Simulation summary

Q: What does r²SCAN, of the electrons alone, at long wavelengths give for SmAsO₄ in No. 88?
A: The index of refraction is 1.927 and the birefringence is 0.032.

Q: What does r²SCAN+rVV10 give for AlSBr in No. 62?
A: The average volume per atom is 25.4 Å³ per atom.

Task: estimate the r²SCAN+rVV10 result for La₂SnS₄ in No. 9.
Answer: static dielectric constant ε_0 41.6

Q: What does r²SCAN give for KLi3Bi2 in P63/mmc?
A: The ΔH_f is -0.51 eV atom⁻¹.

Q: What does PBEsol give for LaNi₂B₂C in No. 139?
A: The calculated density is 7.06 g/cm^3 and the Fermi-level density of states is 0.37 per eV per atom.

Task: estimate the vdW-DF3-opt2 result for LiNO₃·H₂O in No. 1.
Answer: ΔH_f -1.09 eV atom⁻¹

Task: estimate the r²SCAN result for P₄S in No. 38.
Answer: calculated density 2.08 g/cm^3, ΔE vs. competing phases -7 meV/atom and cohesive energy per atom 3.39 eV atom⁻¹

Task: estimate the r²SCAN+rVV10 result for CsAgI₂ in No. 63.
Answer: calculated density 5.16 g/cm^3, ΔE vs. competing phases 7 meV/atom and cohesive energy per atom 2.75 eV atom⁻¹

Task: estimate the HSE06 result for MgZn(OH)4 in P-3m1.
Answer: theoretical minimum direct band gap 5.02 eV

Task: estimate the r²SCAN+rVV10 result for SrCaBi in No. 139.
Answer: net magnetization 0.00 μB/atom

Task: estimate the r²SCAN result for NaBiTeO₆ in No. 149.
Answer: Fröhlich electron–LO-phonon coupling constant α for the conduction band 1.78, binding energy of the large electron polaron 101.6 meV, hole Fröhlich coupling constant α 5.49, large hole polaron binding energy 342.0 meV, mean LO-phonon energy E_LO 56 meV and clamped-ion dielectric constant ε_∞ for polaron modeling 3.65

Task: estimate the r²SCAN+rVV10 result for orthorhombic SnS in No. 62.
Answer: average volume per atom 24.6 Å³ per atom
As measured, SnS (Pnma) has a volume of 24.19 Å³/atom (diffraction).

Q: What does r²SCAN give for AgSb₂Se₃Br in No. 11?
A: The average volume per atom is 29.0 Å³ per atom.

Task: estimate the PBEsol result for PdPt₂Ga₆ in No. 164.
Answer: calculated density 9.80 g/cm^3 and Fermi-level density of states 0.37 per eV per atom

Task: estimate the r²SCAN result for Ag₂InAlTe₄ in No. 82.
Answer: electronic part of the relative permittivity (ε_el) 8.55

Q: What does a calculation of effective masses (r²SCAN on PBE0's structure, without spin-orbit coupling) give for LuAsO₄ in No. 88?
A: The lightest principal electron mass is 0.42 m₀, the heaviest principal electron mass is 0.47 m₀, the electron DOS mass is 0.43 m₀, the CB to CB+1 separation ΔE at the CBM k-point is 2.05 eV, the minimum energy separation to the next conduction band for states near the CBM is 1.90 eV and the energy of the lowest opposite-spin conduction state above the conduction band minimum is 0.00 eV.

Q: What does HSE06 give for CsLiWO₄ in No. 173?
A: The average volume per atom is 20.7 Å³ per atom.

Task: estimate the r²SCAN+D4 result for Zr2Te5 in Pmm2.
Answer: ΔH_f -0.84 eV atom⁻¹

Q: What does HSE06 give for WMoTe₄ in No. 187?
A: The theoretical minimum direct band gap is 1.27 eV.

Q: What does r²SCAN give for Th3C2As in P-3m1?
A: The solar absorptivity of a planar surface is 60 %, the Q_LSP (−ε′/ε″) at 633 nm is 0.00, the reflectance at 633 nm is 37 %, the luminous transmittance in daylight (10 nm film) is 43 %, the variation of reflectance R with polarisation at 633 nm is 2 points and the intermediate-to-maximum principal plasma frequency ratio is 1.

Task: estimate the r²SCAN result for AgBC₄N₄ in No. 215.
Answer: static dielectric constant ε_0 3.1

Task: estimate the r²SCAN with the coupling to phonons result for Li₂CuAl in No. 216.
Answer: γ (r2SCAN) 3.98 mJ/(mol K²)

Q: What does PBEsol give for Ca₂AlGe₂ in No. 127?
A: The calculated density is 3.85 g/cm^3 and the Fermi-level density of states is 0.44 per eV per atom.

Q: What does r²SCAN+rVV10 give for InZrCl₄F in No. 12?
A: The ΔH_f is -2.18 eV atom⁻¹.

Task: estimate the r²SCAN result for Fe₃V₃AsTe₃ in No. 160.
Answer: ΔH_f -0.15 eV atom⁻¹

Task: estimate the rev-vdW-DF2 result for TiSCl in Pmmn.
Answer: calculated density 3.29 g/cm^3, ΔE vs. competing phases 15 meV/atom and Fermi-level density of states 0.52 per eV per atom

Task: estimate the HSE06 result for sulvanite-type Cu₃TaS₄.
Answer: theoretical minimum direct band gap 3.44 eV and bandgap calculated with spin–orbit coupling (SOC) 2.89 eV
In experiments on Cu3TaS4 (P-43m), the band gap is 2.75 eV (powder, optical measurement).

Q: What does r²SCAN give for KCO₂(NO₃) in No. 1 (remark: without LO-TO splitting)?
A: The highest Γ-point phonon frequency is 2381 cm⁻¹.

Q: What does a learned potential, quasi-harmonic to first order, on a structure that the potential relaxed and DFT didn't give for Sr₃Mg₃CuHg₂ in No. 189?
A: The direction-averaged linear CTE at 300 K (MLIP) is 26.5 ppm/K, the Grüneisen parameter γ at 300 K (MLIP) is 1.82, the α_V K_T (300 K, ML potential) is 2.65 MPa/K, the lattice thermal expansion coefficient (1/a)(da/dT) at 300 K with an ML potential is 35.5 ppm/K, the linear thermal expansion coefficient along the b axis at 300 K from a machine-learned potential is 35.5 ppm/K and the MLIP-predicted c-axis CTE at 300 K is 8.5 ppm/K.

Q: What does PET-OMat, quasi-harmonic to first order (on a structure that the potential relaxed and DFT didn't) give for YbCrN₂ in No. 166?
A: The direction-averaged linear CTE at 300 K (MLIP) is 6.4 ppm/K, the mean linear thermal expansion coefficient from 300 to 1000 K predicted by a machine-learning potential is 7.5 ppm/K, the Grüneisen parameter γ at 300 K (MLIP) is 1.34, the lattice thermal expansion coefficient (1/a)(da/dT) at 300 K with an ML potential is 5.4 ppm/K, the linear thermal expansion coefficient along the b axis at 300 K from a machine-learned potential is 5.4 ppm/K and the MLIP-predicted c-axis CTE at 300 K is 8.6 ppm/K.

Q: What does r²SCAN give for Ca₃CCl in No. 221?
A: The ΔH_f is -0.45 eV atom⁻¹.

Task: estimate the r²SCAN result for RbNaI₂ in No. 166.
Answer: theoretical energy gap 4.31 eV